Computed values

TiCuSi [Pnma], (210) face
functional: DFT-r2SCAN
E_surf: 1.78 J m⁻²

Ba3Sn2Te6 [R-3c]
functional: DFT-HSE06
formation energy per atom: -1.17 eV/atom

BiCuMg2W4O16 [P2/c]
functional: DFT-HSE06
computed band gap with SOC: 2.12 eV
density ρ: 7.51 g cm⁻³
formation energy with respect to competing phases: 19 meV atom⁻¹

Li3Mg2NbO6 [Fddd]
functional: DFT-r2SCAN
density ρ: 3.87 g cm⁻³
formation energy with respect to competing phases: -3 meV atom⁻¹
atomization energy per atom: 5.38 eV/atom

TlAgCd2Se4 [I-42m]
functional: DFT-r2SCAN
net spin moment: 0.00 Bohr magnetons per atom

ThBi [P4/nmm]
functional: optB86b-vdW
density ρ: 11.00 g cm⁻³
formation energy with respect to competing phases: 55 meV atom⁻¹
density of states at the Fermi energy: 0.76 per eV per atom

Cd2NF [I-42d]
functional: HSE06+D3
computed band gap: 0.83 eV
experiment: Cd2NF (alloy, Fm-3m): optical gap = 2.48 eV (298 K, UV-vis diffuse reflectance)

Mg3NiO4 [Pm-3m]
functional: r2SCAN+U
computed band gap: 3.90 eV

K4Bi3SbO12 [R3]
functional: DFT-HSE06
computed minimum vertical gap between the valence and conduction bands: 2.29 eV
computed band gap with SOC: 2.31 eV

Ta2RuAu [P4/mmm]
functional: DFT-r2SCAN
cell volume per atom: 16.6 Å³/atom

Mn2CoGa [Imm2]
functional: DFT-r2SCAN
compression modulus: 115 GPa

La2Zn2O5 [Pnma]
functional: r2SCAN+U
compression modulus: 124 GPa